| crystal | symmetry | system | functional | average volume per atom [A^3/atom] | measured |
|---|---|---|---|---|---|
| Zr₃GeO₈ | I4̄2m | -1% (110) biaxial strain | r2SCAN | 11 | unstrained Zr3GeO8 (I-42m): volume 10.91 Å³/atom (diffraction) |
| ordered Ba₀.₅Sr₀.₅Te | P4/mmm | - | r2SCAN+D3(BJ) | 40 | - |
| RbLi2BN2 | I4/mmm | - | PET-OMAD-S+D3(BJ) (machine-learned potential) | 12 | - |
| Li₂SiS₃ | Cmc2₁ | at 6 GPa | WC | 17 | - |
| Mo₂V₃ | R3̄m | - | PBEsol | 14 | - |
| GeSn₂S₂Se₄ | P3m1 | - | r2SCAN+rVV10 | 24 | - |
| ScInGa2N4 | P3m1 | at 4.5 GPa | PET-OMat-S (machine-learned potential) | 13 | - |
| HfS₂Br₂ | P1̄ | - | rVV10 | 26 | - |
| MgTe | Cm | - | r2SCAN | 34 | MgTe (P63mc): volume 32.42 Å³/atom (diffraction) |
| GaAlBSb3 | Imm2 | - | r2SCAN | 25 | - |
| Nb5Ru | P4/mmm | -0.8% uniaxial strain along [100] | mBEEF | 17 | - |
| ZnMnIn₂F₆ | Fm3̄m | -2% (110) biaxial strain | HSE06 | 15 | - |
| Sn₂ScLiO₆ | R3 | - | N12 | 11 | - |
| In₂GeS | I4̄2d | - | HSE06 | 28 | - |
| TiSc₄O₈ | C2/m | -0.75% (010) biaxial strain | PBEsol | 12 | - |
| Ag2HgGeTe4 | I-42m | +0.5% biaxial strain in the (100) plane | rev-vdW-DF2 | 34 | - |
| MgCaSeS | Amm2 | uniaxially strained by -3.6% along [010] | r2SCAN | 23 | - |
| wurtzite AlP | P6₃mc | at 6 GPa | PBEsol | 19 | - |
| Sb2Al2N3P | P3m1 | - | r2SCAN+SOC | 15 | - |
| CdAg₂GeSe₃S | Cm | - | PBEsol | 25 | - |
| AlAsO₄ | I4₁/amd | - | vdW-DF-cx | 10 | AlAsO4 (P3121): volume 13.66 Å³/atom (diffraction) |
| CrTa₂Ti | P4/mmm | - | SevenNet-l3i5 (machine-learned potential) | 16 | - |
| Au₂NbTaLa | I4̄m2 | - | HSE06 | 22 | - |
| Ni4BC | P4/mmm | - | PET-OMat-S (machine-learned potential) | 9 | - |
| CaSrSi | F4̄3m | - | PBEsol0 | 33 | CaSrSi (Pnma): volume 30.63 Å³/atom (diffraction) |
| 1T-HfS2 | P-3m1 | - | LDA | 21 | - |
| Sn2Zn2S3Se | P3m1 | - | r2SCAN | 27 | - |
| CuHg2GaTe3S | P1 | - | r2SCAN | 29 | - |
| SnInMn | I4mm | - | r2SCAN | 22 | - |
| AlCo | P2₁3 | - | HSE06 | 12 | - |
| In₄PtIrSr₂ | Amm2 | - | r2SCAN | 24 | - |
| wurtzite ZnTe | P6₃mc | +1% (112̄0) biaxial strain | bond-order (force field) | 28 | unstrained ZnTe (P63mc): volume 27.59 Å³/atom (diffraction) |